formula, symmetry, functional, static k value, experimental value
rock-salt RbF, -, revPBE+D3, 7.2, "static permittivity = 6.5 (NaCl structure, 300 K, 500 Hz to 20 MHz)"
NdScO3, Pnma, B3LYP, 24.7, "static permittivity = 27 (polycrystal, 298 K)"
defect stannite HgIn2Te4, -, revPBE+D3, 16.8, "static permittivity = 9.64 (defect stannite, single crystal, along c, 300 K, infrared reflectivity)"
ZnAl2O4 spinel, Fd-3m, revPBE, 9.8, "static permittivity = 8.5 (spinel, ceramic, at microwave frequency)"
orthorhombic BaSi2O5, -, r²SCAN+rVV10, 7.4, "static permittivity = 6.7 (polycrystal, 92% dense, Hakki-Coleman resonator)"
As1 O5 Rb1 Ti1, #33, DFT-LDA, 19.9, -
As1 Cu1 Pb1 S3, #31, GGA-PBEsol, 23.1, "static permittivity = 40 (seligmannite, 295 K, at 2 GHz)"
livingstonite HgSb4S8, -, PBE+D3, 91.7, "static permittivity = 27 (livingstonite, in the basal plane, 295 K, at microwave frequency)"
Cl1 K1 O4, #62, B3LYP, 7.3, "static permittivity = 5.9 (295 K, dielectric measurement at 2 MHz)"
LiBa4Ta3O12, P63mc, RPBE, 69.9, "LiBa4Ta3O12 (8H): static permittivity = 28 (polycrystal, 298 K)"
spinel CdCr2Se4, #227, revPBE, 15.2, "static permittivity = 14.9 (spinel, 80 K)"
LiZnPO4, Cc, HSE06+D3, 5.5, -
zinc-blende ZnS, #216, r²SCAN+D4, 8.4, "static permittivity = 8.37 (sphalerite, 298 K, at 10 kHz)"
double perovskite Sr2YNbO6, -, revPBE, 43.2, "static permittivity = 32 (ceramic, microwave frequency)"
rhombohedral PrAlO3, -, r²SCAN0, 21.8, "static permittivity = 23 (perovskite, ceramic, at microwave frequency)"
B2 TlCl, -, r²SCAN+D4, 54.3, "static permittivity = 32 (CsCl type (B2), at 0.5-1 MHz)"
β-GaS, -, GGA-PBE, 7.4, static permittivity = 8.63 (average over crystal directions)
geikielite (MgTiO3), #148, DFT-LDA, 18.2, static permittivity = 16
I1 Li1 O3, #173, r²SCAN+D3, 7.7, static permittivity = 6.6 (for longitudinal-wave transducer element)
orthorhombic CsPbBr3, #62, HSE06+D3, 17.6, static permittivity = 20.5 (MHz dielectric measurement)
Ca1 O5 Te2, #14, HSEsol, 11.9, "Ca1 O5 Te2 (phase not stated): static permittivity = 19.3 (ceramic, at 10 GHz)"
Ba1 Gd2 O5 Zn1, #62, HSE06+D3, 19.8, "static permittivity = 17.2 (ceramic, at 9.8 GHz)"
perovskite SrGeO3, -, B3LYP, 25.3, "static permittivity = 100 (perovskite, approximate, powder compact, capacitance at 100 kHz, decompressed high-pressure phase, far-IR reflectivity and capacitance)"
chalcopyrite CdGeP2, -, PBE+D3, 14.7, static permittivity = 12.02 (chalcopyrite)
Na2SO4-V, -, GGA-PBE, 6.1, static permittivity = 7.9 (298 K)
MgAl2O4 spinel, Fd-3m, r²SCAN, 7.8, "static permittivity = 8.3 (spinel, single crystal, 298 K)"
Nb4 O15 Sr5, #165, HSE06+D3, 48.8, "static permittivity = 40 (polycrystal, 93% dense, microwave resonator)"
α-BiB3O6, #5, DFT-LDA, 9.4, "static permittivity = 12 (α, single crystal, 298 K, eps11 component, constant stress, impedance method)"
Ni1 O1, #225, "r²SCAN, with HSE06's ε∞", 12.3, static permittivity = 11.75 (298 K)
cubic BaF2, Fm-3m, RPBE, 10.8, static permittivity = 7.33 (fluorite)
olivine LiMgPO4, -, r²SCAN+rVV10, 6.9, "static permittivity = 6.4 (ceramic, sintered at 950 °C)"
NbSbO4, Pna21, r²SCANh, 61.7, -